formula & space group & system & functional & remark & result & lab value \\
\hline
NbNiSi$_{4}$ & R$\bar{3}$m & - & DFT-PBEsol & - & density 4.992 g/cc; average nearest-neighbor distance 2.348 Å; lattice constant a 3.658 Å; unit-cell parameter c 22.73 Å; ⟨d⟩ from the Nb site to its 8 NNs 2.647 Å & - \\
AgFeS$_{2}$O$_{8}$ & C2/m & - & DFT-PBEsol & - & density 3.852 g/cc; average nearest-neighbor distance 1.582 Å; lattice constant a 8.147 Å; cell length b 5.211 Å; unit-cell parameter c 7.232 Å; lattice angle β of the conventional cell 92.34 degrees & - \\
Nb$_{2}$Mo & Fmmm & - & DFT-PBEsol & - & density 9.354 g/cc; average nearest-neighbor distance 2.716 Å; lattice constant a 3.208 Å; cell length b 4.628 Å; unit-cell parameter c 13.48 Å; ⟨d⟩ from the Nb site to its 8 NNs 2.799 Å & - \\
SrSiP & R3 & - & DFT-PBEsol & - & density 3.564 g/cc; average nearest-neighbor distance 2.610 Å; lattice constant a 9.362 Å; unit-cell parameter c 10.80 Å; ⟨d⟩ from the P site to its 3 NNs 2.398 Å & - \\
Ge$_{5}$S$_{3}$Se$_{7}$ & Cm & - & PBE+D3(BJ) & - & density 5.230 g/cc; average nearest-neighbor distance 2.489 Å; lattice constant a 21.89 Å; cell length b 3.535 Å; unit-cell parameter c 8.532 Å; lattice angle β of the conventional cell 103.2 degrees & - \\
A15 Cr$_{3}$Pt & Pm$\bar{3}$n & started as P42/mmc & DFT-r2SCAN & - & density 11.75 g/cc; average nearest-neighbor distance 2.383 Å; lattice constant a 4.630 Å; smallest separation between any platinum atom and another atom 2.588 Å & a = 4.712 Å (diffraction) \\
GeSe$_{2}$ & P$\bar{3}$m1 & - & rev-vdW-DF2 & - & density 5.559 g/cc; average nearest-neighbor distance 2.590 Å; lattice constant a 3.625 Å; unit-cell parameter c 6.053 Å; ⟨d⟩ from the Ge site to its 6 NNs 2.590 Å & GeSe2 (layered, α-GeS2 type, P21/c): density = 4.39 g/cm³ \\
AgAu$_{2}$Sn & F$\bar{4}$3m & - & DFT-PBE & - & density 13.00 g/cc; average nearest-neighbor distance 2.953 Å; lattice constant a 6.819 Å; ⟨d⟩ from the Au site to its 8 NNs 2.953 Å & - \\
PtNi$_{3}$SnSi & P3m1 & - & DFT-PBEsol & - & density 10.70 g/cc; average nearest-neighbor distance 2.418 Å; lattice constant a 4.086 Å; unit-cell parameter c 11.12 Å; mean first-shell distance at the Sn site 2.621 Å & - \\
InScO3 & P63/mmc & - & DFT-PBE & - & density 5.214 g/cc; average nearest-neighbor distance 2.106 Å; lattice constant a 3.466 Å; unit-cell parameter c 12.72 Å; ⟨d⟩ from the Sc site to its 5 NNs 2.055 Å & - \\
BaAg$_{3}$Ga$_{4}$ & P4/mmm & - & DFT-PBE & doubtful & density 6.718 g/cc; unit-cell parameter c 8.395 Å & - \\
Au4PF & P-43m & - & DFT-PBEsol & - & density 10.59 g/cc; average nearest-neighbor distance 2.201 Å; lattice constant a 5.084 Å; ⟨d⟩ from the P site to its 4 NNs 2.201 Å & - \\